Cr3FeSi4 (space group R3), +3.6% biaxial strain in the (0001) plane by LDA => net magnetization 0.0 μ_B/atom
cuprite (Cu2O), (111)-plane biaxial strain: +2.4% by revPBE+D3 => cell volume per atom 13 Å3/atom; vs experimental value: unstrained Cu2O (Pn-3m): volume = 12.96 Å³/atom (diffraction)
Al5GaSb6 (space group Cm) by r²SCAN => hole effective mass (harmonic mean over directions) 0.174 mₑ
NbW3S8 (space group P-6m2) by LDA (remark: doubtful: it includes the strain energy of another functional's geometry) => ΔEf -1.1 eV atom⁻¹
rutile TiO2 (space group P42/mnm), (001) in-plane biaxial strain of +1%, no out-of-plane cell relaxation by r2SCAN+D3(BJ) => lowest optical phonon frequency at Γ (imaginary shown as negative) 29.85 1/cm, average electronic part of the relative permittivity 6.983, static refractive index n(0) averaged over directions 2.643, birefringence (ne − no) 0.250; vs experimental value: unstrained TiO2 (rutile, P42/mnm): electronic permittivity = 7.37 (weighted mean over directions), refractive index = 2.72, size of the birefringence = 0.287 (visible)
trigonal ZrLi2F6, (0001)-plane biaxial strain: +1% by GW (G₀W₀@PBEsol) => theoretical lowest direct band-gap energy E_dir 11.14 eV
GeSi7 (space group R3), (0001)-plane biaxial strain: -1.5% by GGA-PBEsol (remark: doubtful) => average DOS within approximately ±0.2 eV of the Fermi level 0.128 states/eV per atom
SrLi4Se2I2 (space group P4/mmm) by HSE06@PBE => theoretical lowest direct band-gap energy E_dir 3.090 eV
W3Ag (space group P2/m), +3% biaxial strain in the (010) plane by AM05 => average DOS within approximately ±0.2 eV of the Fermi level 0.679 states/eV per atom, E_strain 36.07 meV per atom, average in-plane stress (tensile positive) 11.40 GPa
tetragonal perovskite RuSrO3 (space group I4/mcm), (001)-plane biaxial strain: -0.8% by GGA-PBE => strain along the (001) plane normal 0.639 %
InSb5Al2N8 (space group I-4m2) by LDA => average DOS within approximately ±0.4 eV of the Fermi level 0.430 states/eV per atom
ZnO (space group P6422) by GGA-PBE (remark: without LO-TO splitting) => highest optical phonon frequency at Γ 536 1/cm; vs experimental value: ZnO (P63mc): highest zone-centre phonon = 552 cm⁻¹ (the silent B1 mode, at 10 K, by inelastic neutron scattering, on a single crystal)
NiSbS (space group P213), +0.8% biaxial strain in the (001) plane by MACE-MPA-0 (machine-learned potential) => E_strain 1.505 meV per atom, average in-plane stress (tensile positive) 1.678 GPa
SiC (space group P3m1) by r²SCAN => average DOS within approximately ±0.4 eV of the Fermi level 0.068 states/eV per atom
CaCu5-type Co5La (space group P6/mmm), (0001)-plane biaxial strain: -1% by GGA-PBE => cell volume per atom 14 Å3/atom; vs experimental value: unstrained Co5La (P6/mmm): volume = 14.96 Å³/atom (diffraction)
Cd3Mg3As4 (space group P-42m), with the lattice vectors of Mg3Cd3P4 by TASK => theoretical lowest direct band-gap energy E_dir 1.412 eV
HfWCSi (space group R3m), with the lattice vectors of WTiCSi by r2SCAN+rVV10 => average DOS within approximately ±0.2 eV of the Fermi level 0.480 states/eV per atom, average electron speed at the Fermi level 4.246 10⁵ m/s
HfGeO4 (space group Cmmm) by HSE03 => theoretical lowest direct band-gap energy E_dir 3.141 eV
NiCo6Fe2Si3 (space group I4/mmm) by MACE-MPA-0 (machine-learned potential) => cell volume per atom 11 Å3/atom
AlTi3HfN3 (space group P-6m2) by optB88-vdW => cell volume per atom 12 Å3/atom
silver subfluoride (Ag2F) (space group P-3m1) by LDA (remark: doubtful: it includes the strain energy of another functional's geometry) => ΔEf -0.7 eV atom⁻¹; vs experimental value: formation enthalpy = -211 kJ/mol, or -0.729 eV/atom (298.15 K)
HgZn2STe2 (space group P3m1) by r²SCAN => ΔEf -0.4 eV atom⁻¹
Al2BiLaO6 (space group P4/nbm) by r²SCAN => hole effective mass (harmonic mean over directions) 1.036 mₑ
Al2PSb (space group R3m) by LDA => cell volume per atom 24 Å3/atom